According to PBE, ScTiAl2O6 in P-3m1 (on the lattice of ScYAl2O6) has a magnetic moment per atom of 0.10 μB per atom.
At the PBEsol level, orthorhombic OS₃Ti₂ in Amm2, #38 shows an a-axis lattice constant of 3.254 Å, a b-axis lattice constant of 8.245 Å, a c of 7.237 Å, a density of 3.557 g/cc, a mean nearest-neighbour distance of 2.166 Å and a shortest bond length from O to its first coordination sphere of 1.926 Å.
According to HSE06@PBE, trigonal AgF₆GeRb in P3m1, #156 (ε_[0001] = +1.6%, uniaxial) has a calculated minimum direct band gap of 5.080 eV.
According to r2SCAN+rVV10, trigonal hafnium ditelluride in P-3m1, #164 has an E_f of -0.98 eV atom⁻¹.
At the PBE level, rhombohedral BiO₃Ru in R3c, #161 (biaxially strained by -0.8% in the (0001) plane) shows a V/N of 12.3 Å3/atom.
At the PET-MAD-S 1.6 (machine-learned potential) level, MgAg2 in Fd-3m (remark: without LO-TO splitting) shows a top zone-centre optical mode of 252 cm⁻¹.
According to MACE-MPA-0 (machine-learned potential), AuCuSn8 in C222 (-2% uniaxial strain along [100]) has a strain-induced change in total energy of 1.233 meV/atom and a tension-positive uniaxial stress of -0.771 GPa.
According to LDA, epsilon-AuSn₂ (biaxially strained by -1.5% in the (001) plane) has a density of states within about 0.4 eV of the Fermi energy of 0.411 states/eV per atom.
At the PBE+D3(BJ) level, InGaTe2 in P-6m2 shows a V/N of 32.6 Å3/atom.
According to PBE, rhombohedral Al₄NiPt₃ in R3, #146 has a V/N of 14.3 Å3/atom.
According to PBE+D3(BJ), rhombohedral copper(I) iodide in R3m, #160 has a calculated minimum direct band gap of 1.264 eV. Experimentally, CuI (F-43m) has a band gap of 2.95 eV (298 K).
According to PBE, an atomically thin sheet of PbS₂Se₂Sn₃ (biaxial strain ε∥ = +1.5%) has a strain-induced change in total energy of 2.897 meV/atom and an average in-plane stress (tensile positive) of 0.657 N/m.
At the PBE level, CaZrAg2Pb2 in P-62m (at 2 GPa) shows an a-axis lattice constant of 7.282 Å, a c of 9.257 Å, a density of 8.923 g/cc, a mean nearest-neighbour distance of 2.935 Å, a shortest bond length from Pb to its first coordination sphere of 2.835 Å and a maximum first-shell bond length around lead of 3.247 Å.
According to PET-OMAD-S (machine-learned potential), orthorhombic C₂N₃Nb₅ in Immm, #71 (biaxially strained by +1.2% in the (001) plane) has a V/N of 10.9 Å3/atom.
At the r²SCAN level, monoclinic Mg₅PbS₃Se₃ in Cm, #8 (at 4 GPa) shows an a-axis lattice constant of 14.70 Å, a b-axis lattice constant of 4.073 Å, a c of 9.879 Å, a density of 3.772 g/cc, a mean nearest-neighbour distance of 2.452 Å and a shortest bond length from Se to its first coordination sphere of 2.479 Å.
At the SevenNet-l3i5 (machine-learned potential) level, cubic perovskite sodium magnesium fluoride shows a structural energy difference relative to the Pnma form of 42.74 meV/atom.
At the PET-OMat-S (machine-learned potential) level, rhombohedral C₂SiTi in R3m, #160 shows an elastic stiffness c44 of 31.46 GPa, a VRH Poisson's ratio of 0.326, an aggregate compressional wave velocity VP of 8.693 km s⁻¹, a transverse wave speed cT in a polycrystalline solid of 4.417 km s⁻¹ and an elastic Debye temperature θD of 644.9 K.
According to PBEsol, orthorhombic strontium titanate in Amm2, #38 has a calculated minimum direct band gap of 2.267 eV. Experimentally, SrTiO3 (Pm-3m) has a smallest direct gap of 3.85 eV (spectroscopic ellipsometry at room temperature).
At the BLYP level, ScGeGaTe4 in I-4m2 (remark: doubtful: it includes the strain energy of another functional's geometry) shows an E_f of -0.32 eV atom⁻¹.
At the optB86b-vdW level, hexagonal CoMnSi in P6₃/mmc, #194 (remark: doubtful: it includes the strain energy of another functional's geometry) shows an E_f of -0.41 eV atom⁻¹.
At the r²SCAN level, RuCoAl2 in Fm-3m (-2.4% uniaxial strain along [111]) shows a density of states within about 0.2 eV of the Fermi energy of 0.367 states/eV per atom, a mean Fermi speed of 6.189 10⁵ m/s, a strain-induced change in total energy of 8.055 meV/atom and a tension-positive uniaxial stress of -9.035 GPa.
According to PET-OMAD-S (machine-learned potential), rhombohedral CNNbTa in R3m, #160 has an E_f of -0.98 eV atom⁻¹.
According to vdW-DF-cx, orthorhombic GeSi₇W₄ in Amm2, #38 has a density of states within about 0.4 eV of the Fermi energy of 0.132 states/eV per atom.
According to revPBE+D3(BJ), orthorhombic C₄PbSi₃ in Amm2, #38 has a harmonic average of the effective mass of holes over crystal directions of 0.385 m0.